Computed values

Task: estimate the r2SCAN+rVV10 result for tetragonal Zr2CuSi2AsTe in P4/nmm.
Answer: formation energy -0.8 eV per atom

Q: What does r²SCAN give for monoclinic Mn3Ga4 in C2/m?
A: The volume is 16 Å³ per atom.

Q: What does r²SCAN give for rhombohedral KCa4P2I3 in R-3m?
A: The formation energy is -1.6 eV per atom.

Q: What does r²SCAN give for tetragonal V4WSi3 in I4/mcm?
A: The magnetic moment is 0.0 μB per atom.

Q: What does r²SCAN give for rhombohedral PbLuO2 in R-3m?
A: The magnetic moment is 0.0 μB per atom.

Q: What does r²SCAN give for cubic Mg6TiO8 in Fm-3m?
A: The density is 3.57 g/cm³ and the cohesive energy is 5.54 eV/atom.

Task: estimate the r²SCAN result for ZnAlMoO4 in R3m.
Answer: magnetic moment 0.0 μB per atom

Task: estimate the r²SCAN result for tetragonal ordered Sr0.5Ca0.5Er3Ir7Si7 in P4mm (remark: 4f moments left out).
Answer: magnetic moment 0.0 μB per atom

Q: What does r²SCAN give for the (211) surface of CuMg2InS4 in I-42m?
A: The surface energy is 0.7 J/m².

Task: estimate the r2SCAN+rVV10 result for the (102) surface of Ba5Bi2O2 in P4/mmm.
Answer: surface energy 0.6 J/m²

Q: What does HSE06 give for Ir2PtIn2S2 in C2/m?
A: The density is 11.34 g/cm³.

Q: What does HSE06 give for monoclinic ZnAl2SiN4 in Pc?
A: The magnetic moment is 0.0 μB per atom.

Task: estimate the r2SCAN+rVV10 result for orthorhombic ScZrBi2 in Pmma.
Answer: formation energy -0.7 eV per atom

Task: estimate the r²SCAN result for the (100) surface plane of orthorhombic Ir2Zn2B in Immm.
Answer: work function 3.9 eV

Measurements on CaAl2S4 (Fddd) find a band gap of 4.83 eV (single crystal, 13 K, optical absorption).
Q: What does HSE06 give for orthorhombic CaAl2S4 in Fddd?
A: The computed band gap is 4.6 eV.

Experimentally, BN (hexagonal (layered), P63/mmc) has a smallest direct gap of 6.42 eV (film, 300 K, photocurrent excitation spectroscopy).
Q: What does HSE06 give for rhombohedral BN in R3m?
A: The computed least direct gap is 8.98 eV.